Simulation summary

At the vdW-DF-C09 level, Ni3Ir (Immm) shows a density of states within about 0.2 eV of the Fermi level of 1.817 states/eV per atom and a mean Fermi velocity of 1.953 10⁵ m/s. At the rVV10 level, C6H21GaN3P (Cc, no. 9) shows an electron effective mass of 0.93 m_e. At the r2SCAN meta-GGA level, ordered Cd2Mn3Te0.5S1.5Se3 (Pm, no. 6) (FM state) shows a magnetic moment of 1.50 μB/atom. At the r2SCAN meta-GGA level, InGa2Al3N6 (P3m1) shows a bulk modulus of 191 GPa. At the HSE06@PBE level, BAlN2 (Pca21, no. 29) (ε_biax = +3% in the (001) plane, all other strains zero) shows a calculated smallest direct gap of 5.630 eV. According to MS0, CaV2O6 (C2/m, no. 12) (-1% uniaxial deformation along [010]) has a calculated band gap of 3.26 eV. At the PBEsol+DMFT level, CoGaAl2 (Cmcm, no. 63) (-3% (010) biaxial strain) shows a largest lasting moment of a d shell in the paramagnet of 0.121 μB, a largest instantaneous moment of a d shell of 1.311 μB and a mass enhancement of the quasiparticles of 1.233. At the HSE06 hybrid DFT level, Cu2GeTe3 (Imm2, no. 44) (pressurized to 2 GPa) shows a calculated band gap of 0.00 eV. According to r2SCAN meta-GGA, MgCuAgI4 (Aem2, no. 39) has a calculated band gap of 2.32 eV. At the HSE06+D3 level, C7H8N4S (P21, no. 4) (pressurized to 1 GPa) shows a longest distance from N to its first shell of neighbours of 1.444 Å and a change in volume of -6.851 %. According to MACE-MPA-0 (machine-learned potential), SnHg3S4 (P-43m) has a volume of 29.1 Å³/atom. According to PET-OMat-S (machine-learned potential), Sc3Zr3MnSb2 (P-62m, no. 189) has a bulk modulus of 84 GPa. At the r²SCAN+D3(BJ) level, Se2S (P1, no. 1) (-2.4% (001) biaxial strain) shows a volume of 28.5 Å³/atom. At the v2-sregTM level, UCo2Ni2In (Imm2, no. 44) shows a density of states within about 0.4 eV of the Fermi level of 1.131 states/eV per atom. In the lab, GaTe0.5Se0.5 (alloy, monoclinic, C2/m) shows a band gap of 1.8 eV (nanostructure, photoluminescence). According to HSE06@PBE, ordered GaTe0.5Se0.5 (P63mc, no. 186) (+1.6% (0001) biaxial strain) has a calculated smallest direct gap of 0.697 eV. According to HSE06 hybrid DFT, FrRb2TaTe4 (I-42m) (I-42m order) has a lattice constant a of 8.923 Å, a lattice constant c of 9.450 Å, a density of 4.791 g/cm³ and a mean distance to the nearest neighbour of 3.027 Å.